{"formula": "Sn2CaBaO6", "sg": "P4/mmm", "xc": "r2SCAN", "electron effective mass [m_0]": 0.25}
{"formula": "NiMgS2", "sg": "Fd-3m", "xc": "PET-OMat-S (machine-learned potential)", "remark": "without LO-TO splitting", "highest optical phonon frequency at Γ [cm-1]": 311}
{"formula": "Mn2HgO4", "sg": "Fddd", "xc": "PBE+U", "a [Å]": 8.389, "unit-cell edge length b [Å]": 8.486, "lattice parameter c [Å]": 10.11}
{"formula": "Bi5SbTe9", "case": "sheet, -1% biaxial strain in its plane", "xc": "r2SCAN+rVV10", "electron affinity χ [eV]": 4.1}
{"formula": "Ge3C", "sg": "P3m1", "case": "+3.38% shear strain between [11-20] and [1-100]", "xc": "PBE", "mean nearest-neighbor separation [Å]": 2.163, "shortest C–neighbor distance in the first coordination shell [Å]": 2.007, "distance from C to its farthest first-shell neighbor [Å]": 2.228}
{"formula": "SnCuNi2", "sg": "Fm-3m", "case": "+2.4% uniaxial strain along [111]", "xc": "PBEsol", "atomic volume [Å³ per atom]": 13, "measured": "unstrained SnCuNi2 (Fm-3m): volume = 13.05 Å³/atom (diffraction)"}
{"formula": "SnSSe", "sg": "R3m", "case": "on the lattice of WSSe", "xc": "rVV10", "average DOS within approximately ±0.2 eV of the Fermi level [states/eV per atom]": 0.590, "mean magnitude of the group velocity on the Fermi surface [10⁵ m/s]": 7.065}
{"formula": "SiSn", "sg": "P63mc", "case": "at 2 GPa", "xc": "r2SCAN", "a [Å]": 4.195, "lattice parameter c [Å]": 6.926, "density [g cm⁻³]": 4.620, "mean nearest-neighbor separation [Å]": 2.575}
{"formula": "Pd3P", "sg": "Pnma", "case": "-1.6% uniaxial strain along [010]", "xc": "r2SCAN", "atomic volume [Å³ per atom]": 15, "measured": "unstrained Pd3P (Pnma): volume = 14.35 Å³/atom (diffraction)"}
{"formula": "ZrN", "sg": "Fm-3m", "case": "on the lattice of TiN", "xc": "SevenNet-l3i5 (machine-learned potential)", "G_VRH [GPa]": 221.3, "Young's modulus (Voigt–Reuss–Hill average) [GPa]": 601.9, "elastic stiffness c11 [GPa]": 1495, "elastic stiffness c12 [GPa]": 326.4, "elastic stiffness c44 [GPa]": 99.68, "ν_H": 0.360, "measured": "unstrained ZrN (NaCl type, Fm-3m): shear modulus = 159 GPa; unstrained ZrN (fcc, Fm-3m): Young's modulus = 510 GPa"}
{"formula": "thortveitite-type Cd2As2O7", "case": "+1.5% biaxial strain in the (001) plane, other dimensions held", "xc": "SCAN", "calculated E_g [eV]": 1.9}
{"formula": "KSc3VP4", "sg": "P-43m", "case": "+1.2% biaxial strain in the (001) plane", "xc": "LDA", "average DOS within approximately ±0.2 eV of the Fermi level [states/eV per atom]": 1.131, "strain energy [meV atom⁻¹]": 1.163, "average in-plane normal stress (+ tensile, − compressive) [GPa]": 0.647}
{"formula": "Ga3Ge2", "sg": "P4/mbm", "xc": "WC", "remark": "doubtful", "average DOS within approximately ±0.2 eV of the Fermi level [states/eV per atom]": 0.374}
{"formula": "cubic TaC", "xc": "PBEsol", "remark": "without LO-TO splitting", "highest optical phonon frequency at Γ [cm-1]": 561}
{"formula": "B2 RuAl", "sg": "Pm-3m", "xc": "MACE-MPA-0 (machine-learned potential)", "remark": "without LO-TO splitting", "highest optical phonon frequency at Γ [cm-1]": 287}
{"formula": "Ta2O4S", "sg": "C2/m", "xc": "optB86b-vdW", "remark": "doubtful: it includes the strain energy of another functional's geometry", "ΔH_f [eV per atom]": -2.3}
{"formula": "WHfSe8", "sg": "P422", "xc": "PBE", "average DOS within approximately ±0.2 eV of the Fermi level [states/eV per atom]": 0.294}
{"formula": "Cd3HgS3Se", "sg": "P3m1", "case": "on the lattice of HgZn3S3Se", "xc": "PBEsol", "calculated E_g [eV]": 0.2}
{"formula": "Zn3SeTe2", "sg": "Imm2", "xc": "PBE", "electron effective mass [m_0]": 0.08}
{"formula": "AlYN2", "sg": "C2/m", "xc": "rev-vdW-DF2", "reciprocal of the direction-averaged inverse hole effective mass [m_0]": 1.062}
{"formula": "AgRbF3", "sg": "Pm-3m", "xc": "PBEsol", "ΔH_f [eV per atom]": -1.9}
{"formula": "hexagonal-diamond Ge", "case": "+3% uniaxial strain along [11-20], other dimensions held", "xc": "PBE", "strain energy [meV atom⁻¹]": 7.095, "tension-positive uniaxial stress [GPa]": 3.385}
{"formula": "SnHfGeSiO8", "sg": "P2", "xc": "PBEsol", "a [Å]": 4.767, "unit-cell edge length b [Å]": 10.55, "lattice parameter c [Å]": 4.772, "density [g cm⁻³]": 7.280, "mean nearest-neighbor separation [Å]": 1.787, "conventional unit-cell parameter β [deg]": 90.03}
{"formula": "PbLi8O6", "sg": "R-3", "xc": "SevenNet-0+D3(BJ) (machine-learned potential)", "atomic volume [Å³ per atom]": 9, "measured": "volume = 9.24 Å³/atom (diffraction)"}